DFT results

Formula	Space group	Case	measured	Functional	Remark	Result
Sn2RbCsO3	C2	-	-	GGA-PBEsol	-	static dielectric constant ε_0 9.5
InRh2Ti	Fm-3m	-	-	SG4	without LO-TO splitting	maximum zone-center phonon frequency (no LO-TO splitting) 207 cm⁻¹
B4N3As	P3m1	+2.4% biaxial strain in the (0001) plane, other dimensions held	-	r²SCAN	doubtful: the k-mesh, or the interpolation on it, may be too coarse	λ 0.560
AgAu5	P-62m	-	-	r²SCAN	without LO-TO splitting	maximum zone-center phonon frequency (no LO-TO splitting) 143 cm⁻¹
PtW	Pmma	-	-	r²SCAN	-	theoretical density 20.63 g/cm^3; avg. NN distance r_NN 2.738 angstrom; lattice parameter a 4.486 angstrom; unit-cell edge length b 2.738 angstrom; lattice parameter c 4.966 angstrom; ⟨d⟩ from the W site to its 12 NNs 2.785 angstrom
AlTlZnSe3Te	P1	-	-	DFT-LDA	-	calculated minimum vertical band gap 0.352 eV
Ga3ZnSr2	Pmm2	-	-	PET-OMAD-S (machine-learned potential)	-	lowest optical-branch frequency at the BZ center (negative for an imaginary mode) 73.02 cm⁻¹
Cd3Zn3S2Se4	P3m1	-	-	r²SCAN	-	directionally averaged hole effective mass (harmonic mean) 0.393 m_0
ZnSeSC2O6F6	R3	-	-	HSE06+D3(BJ)	-	calculated VBM–CBM gap 6.20 eV
ordered Sc0.25Ga0.25Al0.5N	Cmmm	-	-	r²SCAN	-	longest Ga bond length in the first coordination shell 2.080 angstrom
Mg3PbSeTe3	P3m1	same cell size and shape as HgMg3SeTe3	-	HSE	without LO-TO splitting	maximum zone-center phonon frequency (no LO-TO splitting) 316 cm⁻¹
LaNiSb2	P4/nmm	+1% biaxial strain in the (110) plane, other dimensions held	-	HSE	-	calculated VBM–CBM gap 0.00 eV
SnBaO3	R-3	-	SnBaO3 (Pm-3m): volume 13.87 Å³/atom (diffraction)	TM	-	cell volume per atom 16.2 Å^3/atom
TiYC	P4/nmm	same cell size and shape as YTiO	-	PBEsol+DMFT	-	maximum long-time d-shell magnetic moment in the paramagnetic phase 0.196 Bohr magnetons; largest equal-time local magnetic moment of any d shell 1.562 Bohr magnetons; QP mass enhancement 1.190
Ge5SnS5Te	P3m1	(0001) plane strained biaxially by -1.2%	-	r²SCAN+rVV10	doubtful: it relaxed to a cell whose proportions differ from the given one's by over 8%; without LO-TO splitting	maximum zone-center phonon frequency (no LO-TO splitting) 338 cm⁻¹
SnTaSSe3	P3m1	-	-	HSE	-	density of states N(E) averaged over approximately E_F ± 0.2 eV 0.465 states/eV per atom